Simulation summary

Crystal	Space group	Case	Functional	Remark	V/N [Å^3/atom]	experiment
rhombohedral Pt<sub>3</sub>Pb<sub>2</sub>TeS	R3m, #160	under uniaxial strain of -0.5% in the [0001] direction	PET-OMAD-S (machine-learned potential)	doubtful: it relaxed to a cell whose proportions differ from the given one's by over 8%	21.9	-
beta-CuCl	-	under uniaxial strain of +1% in the [1-100] direction	GFN1-xTB (tight binding)	-	21.0	unstrained CuCl (P63mc): volume 21.25 Å³/atom (diffraction)
Ta2Si2CGe3	Cmm2	-	PET-MAD-S 1.6 (machine-learned potential)	-	16.6	-
monoclinic Y<sub>3</sub>InAlN<sub>5</sub>	Cm, #8	-	r2SCAN meta-GGA	-	13.4	-
tetragonal PbZrO<sub>3</sub>	P4mm, #99	biaxially strained by +1.2% in the (100) plane	SevenNet-0+D3(BJ) (machine-learned potential)	-	15.1	unstrained PbZrO3 (Pbam): volume 14.25 Å³/atom (300 K, diffraction)
trigonal Y<sub>2</sub>GaAlN<sub>4</sub>	P3m1, #156	-	r2SCAN meta-GGA	-	14.5	-
rhombohedral Y<sub>3</sub>Fe<sub>2</sub>In<sub>7</sub>	R-3m, #166	-	DFT (PBE)	-	23.2	-
SrNi2As2	P4/nmm	-	SevenNet-l3i5 (machine-learned potential)	-	17.6	-